First-principles data

HSE06 hybrid DFT run on HfNa2SO6 (R-3) finished: computed minimum direct band gap = 5.088 eV
r2SCAN meta-GGA run on ScRbTe2 (P63/mmc), (0001)-plane biaxial strain: +1.6% finished: computed minimum direct band gap = 1.740 eV
DFT-LDA run on LiNaKSb (R3m) finished: computed minimum direct band gap = 0.201 eV
HSE06 hybrid DFT run on trirutile Ta2MgO6, uniaxial strain ε = -1.6% along [110] finished: computed minimum direct band gap = 4.567 eV, strain energy Es = 3.498 meV/atom, uniaxial stress σ (positive in tension) = -6.221 GPa [observed: Ta2MgO6 (P42/mnm): optical gap = 4.28 eV (at an unstated temperature, from the absorption edge in transmission, on a single crystal)]
M11-L run on chalcopyrite ZnSiAs2, P = 0.5 GPa finished: computed minimum direct band gap = 1.757 eV [observed: ZnSiAs2 (chalcopyrite, I-42d) at ambient pressure: smallest direct gap = 2.13 eV (300 K, A transition, pseudodirect material)]
DFT (PBEsol) run on InAlP2 (P3m1), at 1 GPa finished: computed minimum direct band gap = 1.615 eV [observed: In0.5Al0.5P (zincblende random alloy, F-43m): smallest direct gap = 2.6 eV (film, low-temperature optical absorption)]
optB86b-vdW run on HfBaN2 (I-42d), at the lattice parameters of BaTiN2 finished: computed minimum direct band gap = 2.478 eV [observed: unstrained HfBaN2 (P4/nmm): smallest direct gap = 2.18 eV (298 K, diffuse reflectance)]
r2SCAN50+SOC run on Zn3PbSSe3 (Cm), at the lattice parameters of HgZn3SSe3 finished: computed minimum direct band gap = 4.194 eV
DFT-LDA run on AgScSe2 (R3m), uniaxial strain ε = +1.5% along [0001] finished: computed minimum direct band gap = 1.111 eV
N12 run on Sn2AlLiO6 (R3) finished: computed minimum direct band gap = 2.794 eV
r2SCAN+rVV10 run on Zn3Mg2S4Se (Imm2) finished: computed minimum direct band gap = 2.789 eV
HSE06+D3 run on Ga2In2S3Se (P3m1), P = 1.5 GPa finished: computed minimum direct band gap = 1.882 eV
TASK run on RbCN (Pmmn), at the lattice parameters of KCN finished: computed minimum direct band gap = 6.630 eV
M06-HF run on MgSnPBi (I212121) finished: computed minimum direct band gap = 4.239 eV
HSE06 hybrid DFT run on Mg2AsN3 (Cmc21) finished: computed minimum direct band gap = 4.209 eV
r2SCAN+D3(BJ) run on GaAgSiSe4 (I-4) finished: computed minimum direct band gap = 2.345 eV
HSE06 hybrid DFT run on Ga2InAl2As5 (Cm), (010)-plane biaxial strain: +2.4% finished: computed minimum direct band gap = 1.081 eV, strain energy Es = 12.64 meV/atom, mean in-plane normal stress in the tension-positive convention = 3.426 GPa
HSE06 hybrid DFT run on GaIn2As3 (P3m1), at the lattice parameters of In2GaP3 finished: computed minimum direct band gap = 0.917 eV
mTASK run on Cd4S3Se (Cm) finished: computed minimum direct band gap = 2.728 eV
r2SCAN meta-GGA run on GaSc2N3 (I4/mmm), P = 3 GPa finished: computed minimum direct band gap = 0.880 eV
PBEsol0 run on AuSr2As (R-3m) finished: computed minimum direct band gap = 1.439 eV
r2SCAN+SOC run on HgTl2PbCl4 (C2/m), -2% biaxial strain in the (100) plane finished: computed minimum direct band gap = 2.567 eV
HISS run on stannite Cu2ZnGeSe4 (I-42m), +2% biaxial strain in the (001) plane, other dimensions held finished: computed minimum direct band gap = 1.285 eV, strain energy Es = 7.837 meV/atom, mean in-plane normal stress in the tension-positive convention = 2.758 GPa [observed: unstrained Cu2ZnGeSe4 (I-4): band gap = 1.38 eV (powder, diffuse reflectance)]
AK13 run on Al2B3N5 (I-4m2), (100)-plane biaxial strain: +2% finished: computed minimum direct band gap = 4.278 eV
GW (G₀W₀@HSE06) run on C40 CrSi2 (P6222), uniaxial strain ε = +3% along [11-20] finished: computed minimum direct band gap = 0.981 eV [observed: unstrained CrSi2 (P6222): smallest direct gap = 0.67 eV (optical absorption)]
HSE06 hybrid DFT run on Cd3Mg2S4Te (R3m) finished: computed minimum direct band gap = 1.276 eV, directionally averaged hole effective mass (harmonic mean) = 0.465 m_e
GW (G₀W₀@HSE06) run on ordered In0.5Al0.5N (R3m), (10-10)-plane biaxial strain: +0.8% finished: computed minimum direct band gap = 2.159 eV [observed: In0.5Al0.5N (alloy, wurtzite, P63mc): optical gap = 2.56 eV (film, sputtered on sapphire, degenerate n-type 10^20-10^21 cm-3, Burstein-Moss shifted)]
r2SCAN meta-GGA run on antifluorite Li2Te, (001)-plane biaxial strain: -1.5% finished: computed minimum direct band gap = 3.883 eV
optB88-vdW run on RaSrSe2 (R-3m) finished: computed minimum direct band gap = 2.437 eV
HSE06 hybrid DFT run on TiSiC2 (P-4m2), uniaxial strain ε = +2% along [001] finished: computed minimum direct band gap = 0.929 eV
r2SCAN meta-GGA run on Ba3SiO (Imma) finished: computed minimum direct band gap = 0.225 eV
DFT-LDA run on Zn3Hg3Se2S4 (Cm) finished: computed minimum direct band gap = 0.150 eV